Simulation summary

In experiments on GeS2 (I-42d), the volume is 22.88 Å³/atom (diffraction). optB86b-vdW gives 1T-GeS2 (P-3m1) a volume of 19.8 Å³ per atom.

Experiment gives RbFeF4 (Pbcm) a volume of 15.10 Å³/atom (diffraction). r2SCAN meta-GGA gives tetragonal rubidium iron tetrafluoride (P4/mbm) a volume of 15.4 Å³ per atom.

r²SCAN+rVV10 predicts that orthorhombic TlCuHgTeSe (Pnma) has a volume of 26.6 Å³ per atom.

r²SCANh predicts that rhombohedral SrCdBiH (R3̄m) has a volume of 27.4 Å³ per atom.

r2SCAN meta-GGA gives LaAu2ZnSi (I4mm) a volume of 20.1 Å³ per atom.

r²SCAN+U predicts that monoclinic K₂NaMnCl₆ (P2₁/c) has a volume of 25.7 Å³ per atom.

r²SCAN+rVV10 gives orthorhombic K₂NiPt₂Se₄ (Fmmm) a volume of 24.8 Å³ per atom.

When Eu2O3 (Ia-3) is measured, the volume is 16.05 Å³/atom (diffraction). r²SCAN+rVV10 gives hexagonal dieuropium trioxide a volume of 14.2 Å³ per atom.

r2SCAN meta-GGA predicts that tetragonal TiMn₂Rh₄Ge (P4/nmm) has a volume of 14.0 Å³ per atom.

When VF5 (Pnma) is measured, the volume is 14.16 Å³/atom (diffraction). r²SCAN+U+rVV10 predicts that VF5 (I4/m) has a volume of 12.2 Å³ per atom.

DFT (PBE) gives KAu2Tl (Fm-3m) a volume of 27.8 Å³ per atom.

Experimentally, Li3AlSiO5 (Pna21) has a volume of 9.91 Å³/atom (296 K, diffraction). r2SCAN meta-GGA predicts that monoclinic Li₃AlSiO₅ (Cm) has a volume of 7.6 Å³ per atom.

r2SCAN meta-GGA predicts that BaGdAu2Ge2 (P-3m1) has a volume of 24.6 Å³ per atom.

DFT (PBE) gives LiCr(CN2)2 (C2/c) a volume of 10.4 Å³ per atom.

r2SCAN meta-GGA gives Li4Ca3V2N6 (C2/m) a volume of 11.8 Å³ per atom.

r2SCAN meta-GGA gives orthorhombic AuTaS₃ (Cmcm) a volume of 18.6 Å³ per atom.